{"compound": "smithsonite (ZnCO3)", "space_group": "R-3c", "method": "revTPSS", "lattice constant a [Å]": 4.675, "lattice constant c [Å]": 15.031, "experiment": "a = 4.653, c = 15.025 Å (calcite type (smithsonite), 299 K, X-ray diffraction)"}
{"compound": "K3Mo10O30", "space_group": "C2/m", "method": "r2SCAN+D3", "lattice constant a [Å]": 18.203, "lattice constant b [Å]": 7.521, "lattice constant c [Å]": 9.879, "cell angle β [degrees]": 117.92}
{"compound": "double perovskite Sr₂InNbO₆", "space_group": "P2₁/c", "method": "revPBE", "formation energy [eV per atom]": -2.44}
{"compound": "α-NbO2", "space_group": "I41/a", "method": "PBEsol", "isotropic shear modulus [GPa]": 83.2, "isotropic Young's modulus [GPa]": 223, "isotropic Poisson's ratio": 0.337, "elastic constant C11 [GPa]": 361, "elastic constant C12 [GPa]": 112, "elastic constant C13 [GPa]": 181, "experiment": "shear modulus = 97.19 GPa (tetragonal, 296 K, Hill average from single-crystal constants, ultrasonic pulse), Poisson's ratio = 0.319 (tetragonal, 296 K, Hill average from single-crystal constants, ultrasonic pulse), C11 = 433 GPa (low-temperature phase (distorted rutile), single crystal, low temperature), C12 = 93 GPa (295 K, ultrasonic velocities), C13 = 171 GPa (single crystal, 293 K)"}
{"compound": "rutile ZnF₂", "method": "vdW-DF3-opt2", "formation energy [eV per atom]": -2.42, "experiment": "formation enthalpy = -764.4 kJ/mol (298 K, fluorine bomb calorimetry)"}
{"compound": "triclinic Ba₂B₁₀O₁₇", "space_group": "P1̄", "method": "optB88-vdW", "formation energy [eV per atom]": -2.78}
{"compound": "tetragonal La₂O₂Te", "space_group": "I4/mmm", "method": "PBE0", "volume [Å³ per atom]": 22.3, "experiment": "volume = 22.26 Å³/atom (diffraction)"}
{"compound": "chalcopyrite CuGaSe2", "space_group": "I-42d", "method": "r2SCAN0", "volume [Å³ per atom]": 21.7, "experiment": "volume = 21.76 Å³/atom (293 K, diffraction)"}
{"compound": "monoclinic LaPO₄", "method": "BEEF-vdW", "formation energy [eV per atom]": -3.05, "experiment": "formation enthalpy = -1994 kJ/mol (powder, 298 K, oxide melt solution calorimetry)"}
{"compound": "cubic ScCo₂", "space_group": "Fd3̄m", "method": "PET-OMat (a learned potential that was trained on PBE), at its own relaxed structure and not DFT's", "formation energy [eV per atom]": -0.35, "experiment": "formation enthalpy = -97.49 kJ/mol (powder, direct synthesis calorimetry)"}
{"compound": "Magnéli phase V₅O₉", "space_group": "P1̄", "method": "HSEsol", "spin moment of V [μB]": 1.49}
{"compound": "olivine-type Tm₂ZnS₄", "method": "LDA", "lattice constant a [Å]": 13.052, "lattice constant b [Å]": 7.615, "lattice constant c [Å]": 6.135, "experiment": "a = 13.308, b = 7.769, c = 6.285 Å (diffraction, on the paper's own axes)"}